PBE+D3(BJ) gives BiS2Se2Ta in Cm, no. 8 (uniaxially strained by +1.5% along [010]) a cell volume per atom of 24.2 Å³/atom.

PBEsol gives a sheet of Bi an average two-dimensional elastic modulus E2D of 24.90 N/m.

PBE predicts that ordered In0.5GaAl0.5O3 in Cm, no. 8 (under biaxial strain of +2% in the (010) plane, other dimensions fixed) has a mean nearest-neighbor separation of 1.891 Å, a shortest Al–X distance (X in the first shell) of 1.788 Å and a longest Al bond length in the first coordination shell of 1.840 Å.

MACE-MPA-0 (machine-learned potential) predicts that C4Hf3W in Pm-3m, no. 221 has a K0 of 315 GPa.

r2SCAN gives Ge3N4 in P31c (+2% biaxial strain in the (10-10) plane, other dimensions held) (remark: doubtful) a hole conductivity effective mass (directional harmonic mean) of 1.432 m_e.

PBE+U gives F12MoNi3 in I4/mmm, no. 139 a cell volume per atom of 15.2 Å³/atom.

PBEsol gives HfTiB2 in Pmc21 (-1% uniaxial strain along [100]) an a-axis lattice constant of 3.089 Å, a unit-cell edge length b of 4.740 Å, a cell length c of 6.288 Å, a crystallographic density Dx of 8.947 g/cm^3, a mean nearest-neighbor separation of 2.107 Å and a shortest B–X distance (X in the first shell) of 1.820 Å.

Measurements on unstrained O2Sn (P42/mnm) find a band gap of 3.6 eV (bulk). GW (G₀W₀@PBE) gives rutile O2Sn (uniaxially strained by +2% along [001]) a computed band gap of 2.24 eV.

optB88-vdW predicts that GeSe2 in P-3m1, no. 164 has a K0 of 31 GPa.

As measured, NiSb (P63/mmc) has a formation enthalpy of -66.2 kJ/mol (γ). PBEsol gives breithauptite (NiSb) in P63/mmc a ΔEf of -0.32 eV per atom.

GFN1-xTB (tight binding) predicts that ordered AlP0.25As0.75 in Amm2, no. 38 ([001], [010] shear strain component = +5.4%) has a lowest ω_opt(Γ) (< 0 if imaginary) of 45.47 1/cm.

PBE predicts that LaPdRuSn2 in I-4m2 has a cell volume per atom of 22.8 Å³/atom.

r2SCAN predicts that Ag5In4Sn in Cm (+2% biaxial strain in the (010) plane, other dimensions held) has a density of states within about 0.2 eV of the Fermi energy of 0.330 states/eV per atom and a half-trace of the in-plane stress tensor (compression negative) of 2.403 GPa.

PW91 gives AlBiO3 in R3m, no. 160 an electron effective mass of 0.33 m_e.

LAK gives AsCaISr in Pmm2, no. 25 (biaxial ε∥ = +0.5%, (001) plane) a hole conductivity effective mass (directional harmonic mean) of 0.918 m_e.

PBEsol predicts that HMoTi in Amm2, no. 38 (biaxial ε∥ = -1.6%, (001) plane) has a density of states within about 0.2 eV of the Fermi energy of 0.653 states/eV per atom, a mean Fermi velocity ⟨vF⟩ of 4.228 10⁵ m/s, a ΔE vs. the undeformed cell of 7.033 meV per atom and a half-trace of the in-plane stress tensor (compression negative) of -6.177 GPa.

PBEsol gives zinc-blende Si0.5Ge0.5 in F-43m, no. 216 (uniaxially strained by -2% along [111]) a ΔE vs. the undeformed cell of 4.415 meV per atom and a stress along the uniaxial loading direction (positive for tension) of -3.269 GPa.

PET-MAD-S 1.6 (machine-learned potential) predicts that Al6TiW in P4/mmm, no. 123 has a polycrystalline shear modulus in the Voigt-Reuss-Hill approximation of 90.14 GPa, an E_VRH of 216.9 GPa, a single-crystal elastic constant C11 of 203.6 GPa, a single-crystal elastic constant C12 of 122.9 GPa, a single-crystal elastic constant C13 of 41.27 GPa and a single-crystal elastic constant C33 of 277.0 GPa.

PBE predicts that Hf2O6Ti in Immm, no. 71 (under 8 GPa pressure) has a cell volume per atom of 10.0 Å³/atom.

PBE gives a nanosheet of AgBiP2Se6 (ε_biax = -3% in plane) a computed band gap of 1.54 eV.

MEAM (force field) gives FeCoNi in Imm2 (+1% uniaxial strain along [100]) a cell volume per atom of 11.4 Å³/atom.

SevenNet-0 (machine-learned potential) gives Ca6O8Zr in Fm-3m, no. 225 a ΔEf of -3.07 eV per atom.

PET-OMAD-S (machine-learned potential) predicts that ordered Al0.5Ga0.5N in P-6m2, no. 187 (remark: doubtful: it includes the strain energy of another functional's geometry) has a ΔEf of -0.54 eV per atom.

PBE predicts that BaClPSn in R3m, no. 160 has a computed direct gap Eg,dir of 1.147 eV.

PBE predicts that C3Nb4W2 in C2/m, no. 12 has a cell volume per atom of 13.6 Å³/atom.

PBEsol gives BeLa3PS4 in P-43m an a-axis lattice constant of 6.074 Å, a crystallographic density Dx of 4.335 g/cm^3, a mean nearest-neighbor separation of 2.448 Å, a shortest S–X distance (X in the first shell) of 2.084 Å and a longest S bond length in the first coordination shell of 2.084 Å.

PBE gives Al3Cu2Pt in P4/mmm, no. 123 a density of states within about 0.2 eV of the Fermi energy of 0.265 states/eV per atom.

When InP (F-43m) is measured, the highest zone-centre phonon is 304 cm⁻¹ (at room temperature, by Raman scattering, on a single crystal). GFN1-xTB (tight binding) gives zinc-blende InP in F-43m, no. 216 (biaxial ε∥ = -3%, (001) plane) (remark: without LO-TO splitting) an ω_max(Γ) of 350 1/cm.

LDA gives CeOTe in F-43m, no. 216 (remark: without LO-TO splitting) an ω_max(Γ) of 193 1/cm.

PBEsol predicts that CoCu3 in R-3m has a cell volume per atom of 11.1 Å³/atom.

r2SCAN predicts that Ti3SiC4 in P-43m has an electron effective mass of 0.78 m_e.

HSE06 predicts that LaO7ScSi2 in C2, no. 5 (in the LuScSi2O7 lattice) has a computed band gap of 6.86 eV.